Simulation summary

When lead(II) bromide (PbBr2) in P21/c is calculated with HSEsol, the theoretical E_gap is 3.38 eV. Experimentally, PbBr2 (Pnma) has a band gap of 4.1 eV (8 K, two-photon excitation spectroscopy).
We ran HSE06 on Cs2HgPdCl6 in I4/mmm and found that its theoretical E_gap is 2.15 eV.
We ran HSE06 on SrBi2O6 in P-31m and found that its theoretical E_gap is 2.77 eV. Measurements on it find an optical gap of 1.93 eV (diffuse reflectance).
When MgMoAl4 in F-43m is calculated with r²SCAN, the theoretical E_gap is 0.00 eV.
When CsRuSb in P4/nmm is calculated with PBE, the theoretical E_gap is 0.00 eV.
We ran GW (G₀W₀@r2SCAN) on P2Se2S in Cmc21 (start: r²SCAN) and found that its theoretical E_gap is 1.98 eV.
When K4HgBi2 in R-3m is calculated with PBE, the theoretical E_gap is 0.38 eV.
We ran r2SCANh on BGGSe (BaGa2GeSe6) in P1 and found that its theoretical E_gap is 2.96 eV. As measured, BaGa2GeSe6 (R3) has a band gap of 2.81 eV.
When Li3CaF5 in Cmcm is calculated with HSE06, the theoretical E_gap is 9.43 eV.
When Ba5PdPbSi in Fmmm is calculated with r²SCAN, the theoretical E_gap is 0.00 eV.
When B2C in Cm is calculated with HSE06, the theoretical E_gap is 3.51 eV.
When LiBeAsO3 in P21 is calculated with HSE06, the theoretical E_gap is 5.72 eV.